Simulation summary

Q: What does PET-OMat-S (machine-learned potential) give for Rb2ZrCl6 (rubidium hexachlorozirconate) [P-3m1, no. 164]?
A: The volume is 31.2 Å³ per atom.
As measured, Rb2ZrCl6 (Fm-3m) has a volume of 29.29 Å³/atom (diffraction).

Q: What does PBEsol give for Na2AgAuTe2 [P-6m2, no. 187]?
A: The volume is 25.9 Å³ per atom.

Q: What does vdW-DF3-opt1 give for TiTaRuAl3 [Amm2]?
A: The volume is 15.2 Å³ per atom.

Task: estimate the PBEsol result for GaPOS3 [P1, no. 1].
Answer: volume 20.5 Å³ per atom

Q: What does r2SCAN+D3(BJ)-ATM give for Hf3C2F [P-3m1, no. 164]?
A: The volume is 13.2 Å³ per atom.

Task: estimate the LDA result for SrCaO4 [P2/c, no. 13].
Answer: volume 13.1 Å³ per atom

Task: estimate the HSE06+D3(BJ) result for HfSnS2Se2 [Cm, no. 8] (-4.5% axial strain in the [001] direction).
Answer: volume 22.6 Å³ per atom

Task: estimate the EAM (force field) result for Ta2CoAl3 [R-3m, no. 166] (+0.5% axial strain in the [11-20] direction) (remark: doubtful: it relaxed to a cell whose proportions differ from the given one's by over 8%).
Answer: volume 16.0 Å³ per atom

Task: estimate the PBEsol result for B4AlSb3As2 [Imm2, no. 44] (+1.5% axial strain in the [001] direction).
Answer: volume 17.8 Å³ per atom

Q: What does r2SCAN give for CaIn2As2 [R-3m, no. 166]?
A: The volume is 27.0 Å³ per atom.

Q: What does r2SCAN+SOC give for CaAgCuSi2 [I-4m2, no. 119] (P = 6 GPa)?
A: The volume is 16.6 Å³ per atom.

Q: What does HSE06 give for Rh2PdZn3 [P4/mmm, no. 123] ((100) in-plane biaxial strain of +1%)?
A: The volume is 13.8 Å³ per atom.

Task: estimate the r2SCAN+D3(BJ)-ATM result for stannite Ag2ZnSiS4.
Answer: volume 20.5 Å³ per atom

Task: estimate the PBEsol result for LiBa2SbO [P4/mmm, no. 123].
Answer: volume 26.3 Å³ per atom

Task: estimate the r2SCAN+D3(BJ) result for SiSSe [P21/c].
Answer: volume 25.0 Å³ per atom

Q: What does PBEsol give for α-diplatinum silicide ((100) in-plane biaxial strain of +1.2%)?
A: The volume is 15.4 Å³ per atom.
In the lab, unstrained Pt2Si (I4/mmm) shows a volume of 15.49 Å³/atom (diffraction).

Q: What does WC give for MgAg2SiS4 [I-4]?
A: The volume is 21.5 Å³ per atom.

Q: What does PBEsol give for InGa3Al2P6 [P3m1]?
A: The volume is 21.1 Å³ per atom.

Q: What does PBEsol give for BaSrMg4Au2Ag2 [Amm2, no. 38]?
A: The volume is 24.4 Å³ per atom.

Q: What does SCAN give for Pt2InZn [Pmmm]?
A: The volume is 15.5 Å³ per atom.

Task: estimate the r2SCAN result for LaZn2Al2 [I4/mmm, no. 139].
Answer: volume 19.8 Å³ per atom
Experimentally, LaZn2Al2 (I4/mmm) has a volume of 20.29 Å³/atom (diffraction).

Q: What does r2SCAN give for Pb2Hg4Se3S3 [P1] (+1% biaxial strain in the (001) plane)?
A: The volume is 29.8 Å³ per atom.

Task: estimate the r2SCAN result for HfPt2Cu [P4/mmm].
Answer: volume 15.5 Å³ per atom

Task: estimate the r2SCAN+D3(BJ) result for KMgCdInSe2S2 [C2, no. 5].
Answer: volume 27.3 Å³ per atom

Q: What does GAM give for NbPb2CGe2 [I-4m2, no. 119]?
A: The volume is 25.0 Å³ per atom.

Task: estimate the PBEsol result for Mo2P3 [P-6m2, no. 187] ((0001) in-plane biaxial strain of +0.75%).
Answer: volume 15.4 Å³ per atom

Q: What does rev-vdW-DF2 give for NbRu2In [Fm-3m]?
A: The volume is 16.2 Å³ per atom.

Q: What does PBEsol give for Cd3Pt4Hg [I4/mmm, no. 139]?
A: The volume is 16.8 Å³ per atom.

Task: estimate the PBEsol result for PtAu2Zn3 [P4/mmm].
Answer: volume 14.9 Å³ per atom

Q: What does r2SCAN+rVV10+SOC give for Rb2PbO3 [Cmc21, no. 36]?
A: The volume is 19.9 Å³ per atom.
When it is measured, the volume is 20.34 Å³/atom (diffraction).

Q: What does PET-OMat-S (machine-learned potential) give for Ba2Ga3Si [P6/mmm, no. 191] ((11-20) in-plane biaxial strain of -1%)?
A: The volume is 28.0 Å³ per atom.

Task: estimate the PBEsol result for Sn3Si7 [I-4m2, no. 119] (P = 1.5 GPa).
Answer: volume 23.3 Å³ per atom